First-principles data

## RbScTiO4 (space group I-4)
r2SCAN meta-GGA results
volume: 20.6 Å3/atom

## potassium copper fluoride (K2CuF6) (space group I4/mmm)
r2SCAN meta-GGA results
volume: 14.6 Å3/atom

## sodium uranium nitride (NaUN2) (space group R-3m)
HSE06 hybrid DFT results
volume: 15.0 Å3/atom

## ScAsS (space group P4/nmm)
r2SCAN meta-GGA results
volume: 18.2 Å3/atom

## sodium scandium titanium oxide (NaScTi2O6) (space group P21/m), ISPIN = 1
r2SCAN meta-GGA results
volume: 10.4 Å3/atom

## K3SbS3 (space group R3c)
r2SCAN meta-GGA results
volume: 30.2 Å3/atom

## niobium technetium chloride (NbTcCl6) (space group C2)
r2SCAN+rVV10 results
volume: 22.0 Å3/atom

## Li3VS4 (space group I-42m)
r2SCAN meta-GGA results
volume: 20.6 Å3/atom

## KMn4AsSe3 (space group I-4m2)
r2SCAN meta-GGA results
volume: 27.4 Å3/atom

## lanthanum platinum boride (LaPt6B4) (space group P6/mmm)
DFT-LDA results
volume: 15.0 Å3/atom

## CsBaF3 (space group R3c)
HSE06 hybrid DFT results
volume: 25.3 Å3/atom

## nickel chromium oxide (NiCrO4) (space group Cmcm)
DFT (PBE) results
volume: 11.7 Å3/atom
measured: volume = 11.51 Å³/atom (diffraction)